{"compound": "YInGa2O6", "space_group": "P-3m1, #164", "method": "PBEsol", "remark": "without LO-TO splitting", "highest phonon wavenumber at q = 0 (without LO–TO splitting) [cm⁻¹]": 677}
{"compound": "InN", "space_group": "F-43m", "system": "-3% biaxial strain in the (001) plane", "method": "PBEsol", "remark": "without LO-TO splitting", "highest phonon wavenumber at q = 0 (without LO–TO splitting) [cm⁻¹]": 494, "observed": "InN (F-43m): highest zone-centre phonon = 457 cm⁻¹ (film, Raman scattering)"}
{"compound": "beta-quartz SiO2", "method": "PBE+D3(BJ)", "remark": "without LO-TO splitting", "highest phonon wavenumber at q = 0 (without LO–TO splitting) [cm⁻¹]": 1156, "observed": "SiO2 (rutile (stishovite), P42/mnm): highest zone-centre phonon = 967 cm⁻¹ (Raman scattering)"}
{"compound": "Ba2ZnTeO6", "space_group": "Fm-3m, #225", "method": "PBEsol", "remark": "without LO-TO splitting", "highest phonon wavenumber at q = 0 (without LO–TO splitting) [cm⁻¹]": 678}
{"compound": "Al2NP", "space_group": "P3m1, #156", "method": "PBE", "remark": "without LO-TO splitting", "highest phonon wavenumber at q = 0 (without LO–TO splitting) [cm⁻¹]": 631}
{"compound": "SnAl2", "space_group": "P-3m1, #164", "system": "on the lattice of GaAl2", "method": "PBE", "remark": "without LO-TO splitting", "highest phonon wavenumber at q = 0 (without LO–TO splitting) [cm⁻¹]": 348}
{"compound": "Hf2ZrTiO8", "space_group": "P-42m, #111", "method": "LDA", "remark": "without LO-TO splitting", "highest phonon wavenumber at q = 0 (without LO–TO splitting) [cm⁻¹]": 743}
{"compound": "Mg2SSe", "space_group": "P-4m2", "system": "+2.4% biaxial strain in the (001) plane", "method": "PBE", "remark": "without LO-TO splitting", "highest phonon wavenumber at q = 0 (without LO–TO splitting) [cm⁻¹]": 305}
{"compound": "TiW", "space_group": "Cmmm, #65", "system": "+3% uniaxial strain along [010], other dimensions held", "method": "EAM (force field)", "remark": "without LO-TO splitting", "highest phonon wavenumber at q = 0 (without LO–TO splitting) [cm⁻¹]": 275}
{"compound": "rutile SnO2", "method": "PBEsol", "remark": "without LO-TO splitting", "highest phonon wavenumber at q = 0 (without LO–TO splitting) [cm⁻¹]": 733, "observed": "highest zone-centre phonon = 773 cm⁻¹ (rutile (cassiterite), Raman)"}
{"compound": "Mg4TiSiO8", "space_group": "F-43m, #216", "method": "PBEsol", "remark": "without LO-TO splitting", "highest phonon wavenumber at q = 0 (without LO–TO splitting) [cm⁻¹]": 800}
{"compound": "SiGe", "space_group": "Pmna, #53", "method": "GFN1-xTB (tight binding)", "remark": "without LO-TO splitting", "highest phonon wavenumber at q = 0 (without LO–TO splitting) [cm⁻¹]": 438, "observed": "Si0.5Ge0.5 (diamond-type random alloy, Fd-3m): highest zone-centre phonon = 490 cm⁻¹ (film, 300 K, Raman scattering)"}
{"compound": "Cd2SSe", "space_group": "P-4m2", "system": "+3.6% shear strain between [100] and [001]", "method": "Stillinger-Weber (force field)", "remark": "without LO-TO splitting", "highest phonon wavenumber at q = 0 (without LO–TO splitting) [cm⁻¹]": 368}
{"compound": "SrGaGeH", "space_group": "P3m1", "system": "+2% biaxial strain in the (10-10) plane", "method": "PBEsol", "remark": "without LO-TO splitting", "highest phonon wavenumber at q = 0 (without LO–TO splitting) [cm⁻¹]": 1074}
{"compound": "VMo3N4", "space_group": "P-3m1, #164", "method": "MACE-MPA-0 (machine-learned potential)", "remark": "without LO-TO splitting", "highest phonon wavenumber at q = 0 (without LO–TO splitting) [cm⁻¹]": 601}
{"compound": "SnGe", "space_group": "P63mc", "system": "+2.4% biaxial strain in the (11-20) plane, other dimensions held", "method": "LDA", "remark": "without LO-TO splitting", "highest phonon wavenumber at q = 0 (without LO–TO splitting) [cm⁻¹]": 230}
{"compound": "ZrS3", "space_group": "P21/m, #11", "system": "+2% biaxial strain in the (001) plane", "method": "GFN1-xTB (tight binding)", "remark": "doubtful: it relaxed to a cell whose proportions differ from the given one's by over 8%; without LO-TO splitting", "highest phonon wavenumber at q = 0 (without LO–TO splitting) [cm⁻¹]": 495, "observed": "unstrained ZrS3 (ZrSe3 type, P21/m): highest zone-centre phonon = 530 cm⁻¹ (Ag mode, S-S pair stretch, Raman)"}
{"compound": "CoAl2", "space_group": "P-3m1, #164", "method": "PBEsol", "remark": "without LO-TO splitting", "highest phonon wavenumber at q = 0 (without LO–TO splitting) [cm⁻¹]": 349}
{"compound": "FeB2", "space_group": "Pnma", "method": "r²SCAN", "remark": "without LO-TO splitting", "highest phonon wavenumber at q = 0 (without LO–TO splitting) [cm⁻¹]": 951}
{"compound": "HgZnS2", "space_group": "P3m1, #156", "method": "PET-OMat-S (machine-learned potential)", "remark": "without LO-TO splitting", "highest phonon wavenumber at q = 0 (without LO–TO splitting) [cm⁻¹]": 308}
{"compound": "Ag7Cu5Sn3Sb", "space_group": "Pmm2", "method": "SevenNet-l3i5 (machine-learned potential)", "remark": "without LO-TO splitting", "highest phonon wavenumber at q = 0 (without LO–TO splitting) [cm⁻¹]": 163}
{"compound": "RbCd2AsSe", "space_group": "I-4m2, #119", "method": "MACE-MPA-0 (machine-learned potential)", "remark": "without LO-TO splitting", "highest phonon wavenumber at q = 0 (without LO–TO splitting) [cm⁻¹]": 179}
{"compound": "TaHfC2", "space_group": "P4/mmm, #123", "system": "on the lattice of TaNbC2", "method": "PBEsol", "remark": "without LO-TO splitting", "highest phonon wavenumber at q = 0 (without LO–TO splitting) [cm⁻¹]": 674}
{"compound": "Ga2PAs", "space_group": "P-4m2", "system": "on the lattice of In2PAs", "method": "GFN1-xTB (tight binding)", "remark": "without LO-TO splitting", "highest phonon wavenumber at q = 0 (without LO–TO splitting) [cm⁻¹]": 231}
{"compound": "antiperovskite Ca3PbO", "space_group": "Pm-3m, #221", "method": "PET-MAD-S 1.6 (machine-learned potential)", "remark": "without LO-TO splitting", "highest phonon wavenumber at q = 0 (without LO–TO splitting) [cm⁻¹]": 289}
{"compound": "Sr2H3I", "space_group": "P-3m1, #164", "system": "+1% uniaxial strain along [1-100]", "method": "PBE", "remark": "without LO-TO splitting", "highest phonon wavenumber at q = 0 (without LO–TO splitting) [cm⁻¹]": 919}
{"compound": "Ga7N2P3As2", "space_group": "Imm2, #44", "method": "PET-OMat-S (machine-learned potential)", "remark": "without LO-TO splitting", "highest phonon wavenumber at q = 0 (without LO–TO splitting) [cm⁻¹]": 468}
{"compound": "MgCo2O3", "space_group": "P3m1, #156", "method": "PET-OMat-S (machine-learned potential)", "remark": "without LO-TO splitting", "highest phonon wavenumber at q = 0 (without LO–TO splitting) [cm⁻¹]": 576}
{"compound": "CsBiO2", "space_group": "R-3m, #166", "method": "PBE", "remark": "without LO-TO splitting", "highest phonon wavenumber at q = 0 (without LO–TO splitting) [cm⁻¹]": 367}
{"compound": "InSbCl3I3", "space_group": "P3, #143", "method": "PBE+D3(BJ)", "remark": "without LO-TO splitting", "highest phonon wavenumber at q = 0 (without LO–TO splitting) [cm⁻¹]": 235}
{"compound": "RbLiTe2", "space_group": "P63/mmc, #194", "system": "at 1.5 GPa", "method": "PBEsol", "remark": "without LO-TO splitting", "highest phonon wavenumber at q = 0 (without LO–TO splitting) [cm⁻¹]": 205}
{"compound": "LaB6", "space_group": "Pm-3m", "method": "MACE-MPA-0 (machine-learned potential)", "remark": "without LO-TO splitting", "highest phonon wavenumber at q = 0 (without LO–TO splitting) [cm⁻¹]": 1246, "observed": "highest zone-centre phonon = 1258 cm⁻¹ (A1g, highest Raman-active mode, Raman scattering)"}